Simulation summary

MoPBr, freestanding sheet by LDA (remark: doubtful) → E_vac − E_CBM 3.48 eV
B4N3P (R-3m, rhombohedral), freestanding sheet, 5 layers by PBE+D3(BJ) (remark: doubtful) → E_vac − E_CBM 3.28 eV
Sb2Se3 (Pnma, orthorhombic), freestanding sheet, 1 layer by LDA → E_vac − E_CBM 4.56 eV; vs experiment: Sb2Se3 (Pnma): electron affinity 4.15 eV
YSc2N3, slab cut parallel to the (110) plane, about 9 Å thick ({100} on the underlying cubic axes) by r²SCAN0 → E_vac − E_CBM 2.21 eV
wurtzite CdS(11-20) slab, 6.2 Å film by PBEsol+D3 → E_vac − E_CBM 3.73 eV; vs experiment: CdS (P63mc): electron affinity 4.5 eV (n-type)
monoclinic Ga2O3(100) slab, 11.9 Å film by PBE → E_vac − E_CBM 4.73 eV; vs experiment: electron affinity 4 eV (single crystal, (100) face, photoemission spectroscopy)
high-temperature clinoenstatite (MgSiO3) (C2/c, monoclinic), (001) slab, 7.4 Å film by PBEsol → E_vac − E_CBM 2.87 eV
hexagonal-diamond Ge(0001) slab, 6.7 Å film, hydrogen-capped by HSE06 → E_vac − E_CBM 3.85 eV
cubic SrF2(111) slab, 13.3 Å film by HSE06@PBE → E_vac − E_CBM 1.04 eV
Ga6Te3Se2S, sheet by PBEsol (remark: doubtful) → E_vac − E_CBM 3.84 eV
ZrO2 (Pca21), (100) surface, 7.9 Å film by HSE06@PBE (remark: doubtful: the cells may differ in a second way, such as a distortion that only some of them made, so their differences needn't come from the stated change) → E_vac − E_CBM 3.04 eV; vs experiment: ZrO2 (phase not stated): electron affinity 2.5 eV
tetragonal SrTiO3 (I4/mcm), (100) surface, 11.1 Å film by PBEsol → E_vac − E_CBM 3.76 eV; vs experiment: SrTiO3 (perovskite, Pm-3m): electron affinity 4.1 eV (single crystal)
BiCuSeO(100) slab (P4/nmm, tetragonal), 9.7 Å film by HSE06 → E_vac − E_CBM 4.02 eV
1T-HfSe2, freestanding sheet, 4 layers by PBE+D3(BJ) → E_vac − E_CBM 5.07 eV
β-RuP4(001) slab (P-1, triclinic), 11.7 Å film by r2SCAN → E_vac − E_CBM 4.70 eV
GaAlAs2 (P3m1), (11-20) surface, 12.0 Å film by r2SCAN → E_vac − E_CBM 3.93 eV
O'3-NaNiO2(100) slab, 5.0 Å film by PBEsol → E_vac − E_CBM 6.20 eV
tetragonal WO3(100) slab (P4/ncc, tetragonal), 10.5 Å film by r2SCAN → E_vac − E_CBM 7.24 eV; vs experiment: WO3 (P21/c): electron affinity 6.4 eV
cristobalite-like GeSe2(110) slab (I-42d, tetragonal), 14.3 Å film by LDA → E_vac − E_CBM 4.95 eV
Y2CoAgBi2(11-20) slab (R3m, rhombohedral), 9.3 Å film by PBEsol → E_vac − E_CBM 3.58 eV
Li2ClI(11-20) slab (R-3m, rhombohedral), 6.0 Å film by HSE06 → E_vac − E_CBM 2.01 eV
zinc-blende SiGe(110) slab, 4.0 Å film, hydrogen-capped by PBE → E_vac − E_CBM 2.88 eV
rhombohedral Bi2Se3 (R-3m), sheet, 2 layers by PBE+D3(BJ) → E_vac − E_CBM 5.06 eV
BiSb3Te4Se2, freestanding sheet by HSEsol (remark: doubtful) → E_vac − E_CBM 4.38 eV